Calculated properties

hexagonal NaLiS2 [P63/mmc], ε_biax = -3% in the (0001) plane by revTPSS -> calculated lowest direct bandgap 0.855 eV
tetragonal CuInSn2P4 [I-4], uniaxial strain ε = +1.2% along [001] by SCAN -> calculated lowest direct bandgap 0.429 eV
Sc2Sn2S5, isolated sheet by HSE06 -> calculated lowest direct bandgap 1.291 eV
Sb2O3 [Fd-3m], +1% biaxial strain in the (001) plane by r2SCAN+D4 -> calculated lowest direct bandgap 3.666 eV [experiment: Sb2O3 (Pccn): optical gap = 3.32 eV (taking the transition as direct, at an unstated temperature, by diffuse reflectance, on a powder)]